First-principles data

With DFT (PBEsol), we obtain for Si2CN4 (Aea2) (-1% uniaxial deformation along [010]) a volume of 13.3 Å³ per atom. Calculations on RuMn3Hf2 (R-3m) with DFT-LDA (remark: doubtful) yield a volume of 13.7 Å³ per atom. With TM, we obtain for InNiPtMg (F-43m) (external pressure of 2 GPa) a volume of 15.2 Å³ per atom. With PET-OMat-S (machine-learned potential), we obtain for MgHg3Se2Te2 (R3m) a volume of 32.9 Å³ per atom. With DFT (PBEsol), we obtain for Sn4PbCa (Immm) a volume of 26.9 Å³ per atom. With r2SCAN+rVV10, we obtain for Sb2Se2S (R3m) a volume of 26.2 Å³ per atom. With DFT (PBEsol), we obtain for NaCuSe (Cmme) (-1% biaxial strain in the (001) plane) a volume of 24.3 Å³ per atom. In experiments on unstrained NaCuSe (P4/nmm), the volume is 19.11 Å³/atom (diffraction). With rVV10, we obtain for C2H4P4 (Cc) a volume of 16.2 Å³ per atom.